Simulation summary

compound & symmetry & case & functional & remark & result & observed \\
\hline
moganite (SiO2) & - & +2% axial strain along [001] at fixed cross-section & r2SCAN & - & E(ε) − E(0) 0.532 meV per atom; σ_uniaxial (tensile > 0) 1.103 GPa & - \\
W5Mo3N8 & C2/m & - & PET-OMat-S (machine-learned potential) & doubtful: the cells may differ in a second way, such as a distortion that only some of them made, so their differences needn't come from the stated change & ΔH_f -0.36 eV atom⁻¹ & - \\
NiPtCo2 & Cmmm & -2.25% strain applied along the [001] axis & SCAN & - & N(E) within ~0.2 eV of E_F 0.680 states/eV per atom; avg. Fermi velocity v_F 4.348 10⁵ m/s; spin polarization around the Fermi energy -56.63 %; largest atomic spin magnetic moment 1.984 Bohr magnetons & - \\
HfSiO4 & Cmmm & - & optB88-vdW & - & lowest ω_opt(Γ) (< 0 if imaginary) 187.8 cm⁻¹ & - \\
corundum-type Ta2Mg4O9 & - & +1.5% isotropic strain within the (11-20) plane & PBEsol & - & cell volume per atom 11.0 A^3/atom & unstrained Ta2Mg4O9 (P-3c1): volume 10.82 Å³/atom (diffraction) \\
AgCuSe & Cmcm & - & PBEsol & - & lowest ω_opt(Γ) (< 0 if imaginary) 24.35 cm⁻¹ & - \\
NiSi & Pmmn & under 8 GPa & PBE & - & lattice parameter a 2.940 Å; cell length b 3.260 Å; c 4.674 Å; density 6.433 g/cc; average nearest-neighbor distance 2.336 Å; shortest center-to-vertex distance in the Ni coordination polyhedron 2.336 Å & NiSi (B31 (MnP type), Pnma) at ambient pressure: density 5.86 g/cm³; NiSi (Pmmn): a = 3.027 Å (powder XRD, on the paper's own axes) \\
RuNbO4 & Cmmm & on the lattice of VNbO4 & PBEsol & - & theoretical electronic band gap 0.00 eV & - \\
Hf3S5Se & - & nanosheet, biaxially strained in plane by +1.5% & RPBE & - & ionisation energy 6.36 eV & - \\
W7Mo & C2/m & - & LDA & - & theoretical electronic band gap 0.00 eV & - \\
Zn5Mg3O8 & P3m1 & P3m1 site ordering, fraction of unlike pairs = 12% & PBE+D3(BJ) & doubtful: it includes the strain energy of another functional's geometry & ΔH_f -1.93 eV atom⁻¹ & - \\
BiY2O2 & I4/mmm & +0.75% isotropic strain within the (001) plane & PET-OMAD-S (machine-learned potential) & - & E(ε) − E(0) 1.319 meV per atom; mean in-plane stress σ_∥ (positive = tensile) 1.409 GPa & - \\
Ga4TeSe2S & - & nanosheet & PBEsol & - & theoretical direct band gap 1.405 eV & - \\
Zr2HfLi & Pmm2 & under 4.5 GPa & PBE & - & N(E) within ~0.2 eV of E_F 1.135 states/eV per atom & - \\
TiHfO4 & P-4m2 & - & SCAN & - & cell volume per atom 10.3 A^3/atom & - \\
Zr3TiN2 & Pm & -2.4% biaxial strain in the (010) plane & rev-vdW-DF2 & - & N(E) within ~0.4 eV of E_F 0.545 states/eV per atom & - \\